Computed values

* PtAg in #187: DFT-LDA volume 15.2 Å³ per atom
* MnCoPtAl in #216: r2SCAN+rVV10 volume 13.1 Å³ per atom
* In3GaP3As in Cm: HISS volume 24.4 Å³ per atom
* tetragonal YNbO4 in I41/a, +0.75% uniaxial strain along [001]: MACE-MPA-0 (machine-learned potential) volume 13.0 Å³ per atom; vs measured: unstrained YNbO4 (C2/c): volume = 12.36 Å³/atom (diffraction)
* TaW2Nb2 in #139: DFT (PBEsol) volume 16.7 Å³ per atom
* In2GaAl3As6 in #115: r2SCAN meta-GGA volume 24.6 Å³ per atom
* wurtzite InAs, -1% uniaxial strain along [11-20]: r2SCAN meta-GGA volume 28.4 Å³ per atom; vs measured: unstrained InAs (F-43m): volume = 27.79 Å³/atom (diffraction)
* CaZrO3 in #161: MS-B86bl volume 13.6 Å³ per atom; vs measured: CaZrO3 (Pm-3m): volume = 12.99 Å³/atom (diffraction)
* ordered ZnAl0.5In1.5O4 in #166: DFT (PBEsol) volume 11.9 Å³ per atom
* ZnZr3 in #194: SG4 volume 20.0 Å³ per atom
* ordered Ca0.2Sr0.8Se0.6S0.4 in #8: r2SCAN meta-GGA volume 28.7 Å³ per atom
* Ta2WRu in F-43m: TPSS volume 16.1 Å³ per atom
* ordered Zr0.5Ti0.5Te3 in #6: r2SCAN+rVV10 volume 28.5 Å³ per atom
* Sn3Hg2PbS6 in #162: DFT-LDA volume 22.5 Å³ per atom
* VTiCN in #160, at 7.5 GPa: rSCAN volume 9.0 Å³ per atom
* NaCl in #194: HSE06 hybrid DFT volume 27.4 Å³ per atom; vs measured: NaCl (Fm-3m): volume = 22.43 Å³/atom (298 K, diffraction)
* ZnCd3As8 in P-3m1: MACE-MPA-0 (machine-learned potential) volume 22.4 Å³ per atom
* ordered Cd0.8Hg0.2S in #82: r2SCAN meta-GGA volume 25.5 Å³ per atom
* Ba2CN2BrCl in #8: WC volume 25.2 Å³ per atom
* GeTiO4 in #9, -1% biaxial strain in the (100) plane: SevenNet-0 (machine-learned potential) volume 21.3 Å³ per atom
* LiAcPH in #129: SevenNet-0 (machine-learned potential) volume 18.1 Å³ per atom
* Y2RuNi in #123: r2SCAN meta-GGA volume 19.4 Å³ per atom
* gamma-TiAl, -2% uniaxial strain along [001]: r2SCAN+rVV10 volume 15.9 Å³ per atom
* Zr2AgAl in #123, +1% uniaxial strain along [110]: HSE06 hybrid DFT volume 19.5 Å³ per atom
* chalcopyrite ZnSiAs2 in #122: r2SCAN meta-GGA volume 21.5 Å³ per atom
* CaCdAl8O14 in #5, -0.75% uniaxial strain along [010]: PET-OMat-S (machine-learned potential) volume 12.6 Å³ per atom
* KMg2Cd2P3 in #166: r2SCAN+D4+SOC volume 23.5 Å³ per atom
* AgCuMgSnTe4 in #82: r2SCAN meta-GGA volume 31.7 Å³ per atom
* Pb2SnSeTe2 in #44: DFT-LDA volume 29.9 Å³ per atom
* BaTlSe6I in #187: DFT (PBEsol) volume 33.4 Å³ per atom
* Cu2FeI4 in #121: r2SCAN meta-GGA volume 31.6 Å³ per atom
* BaAg2SnS4 in #23, -1.2% uniaxial strain along [010]: r2SCAN meta-GGA volume 25.3 Å³ per atom; vs measured: unstrained BaAg2SnS4 (I222): volume = 24.78 Å³/atom (diffraction)